Compound; Symmetry; Case; experiment; Functional; Remark; Result
In2GaAl3N6; P3m1; Ge substituting for N (site 6 of 6), 1-in-18 replacement; -; PBE; -; "total spin magnetic moment of the cell 1 Bohr magnetons; largest atomic spin magnetic moment 0.202 Bohr magnetons"
PtNi2Al3; Cmmm; (100) face, 8.3 Å thick film; -; PBEsol; -; mean density of states in a window of roughly ±0.2 eV centred on EF 0.440 states/eV per atom
ordered In0.2Ga0.8Sb; Cm; Zn substituting for Ga (site 3 of 4), 8.33% Zn doping; -; PBEsol; -; "cell parameter a 14.47 Å; b-axis length 4.372 Å; c-axis lattice parameter 10.67 Å; average distance from the dopant site to its 4 nearest neighbors 2.601 Å; volumetric strain based on volume per atom -0.895 %"
ordered WS1.5Se0.5; Pm; 2D sheet, 1 ML; -; r²SCAN+D3(BJ); -; cleavage energy Ecl 0.45 J/m^2
ZnSnN2 (zinc tin nitride); R3m; neutral Zn vacancy defect, 28-atom cell, chemical potentials of the pure elements; -; LDA; doubtful: it includes the strain energy of another functional's geometry; formation enthalpy 4.92 eV
Hf2S (dihafnium sulfide); P63/mmc; (10-10) face, 5.9 Å thick film; -; vdW-DF-cx; -; mean density of states in a window of roughly ±0.2 eV centred on EF 1.192 states/eV per atom
RhCu; P-6m2; (11-20) surface, 6.7 Å film; -; PBE; -; mean density of states in a window of roughly ±0.2 eV centred on EF 1.487 states/eV per atom
InS (indium monosulfide); -; 2D sheet; -; r2SCAN; -; conduction band minimum below the vacuum level 3.65 eV
Hg2PbSnS4; Cmmm; -; -; r2SCAN; -; atomic volume 23.0 Å³/atom
BiSbTe; P3m1; (11-20) face, 6.6 Å thick film; -; PBEsol; -; specific surface energy 0.42 J/m^2
orthorhombic germanium monosulfide; Pnma; -; band gap 1.6 eV; HSE06@PBE; -; theoretical E_gap 1.91 eV
Sr3CaSe4; Pm-3m; -; -; PBEsol; -; electron band mass 0.37 m_e
K2PtCl4 (potassium tetrachloroplatinate(II)); P4/mmm; Se substituting for Cl, 1-in-16 replacement; -; r2SCAN; -; "cell parameter a 7.102 Å; c-axis lattice parameter 4.108 Å; avg. dopant–NN distance 2.338 Å; volumetric strain based on volume per atom 1.466 %"
Pt3NiGeSi3; Pm; neutral Si on the Ge site, 32-atom cell, chemical potentials of the pure elements; -; PET-OMAD-S (machine-learned potential); -; formation enthalpy -0.49 eV
rutile HfO2; P42/mnm; (100) surface, 12.0 Å film; bulk HfO2 (monoclinic, P21/c): smallest direct gap 5.61 eV (powder, 300 K, diffuse reflectance); PBE0@PBE; -; theoretical Eg (direct) 6.744 eV
ordered Hf0.75Zr0.25O2; P2/m; neutral Hf vacancy defect (site 2 of 2), 24 atoms per supercell; -; PBE; -; total spin magnetic moment of the cell 3.985 Bohr magnetons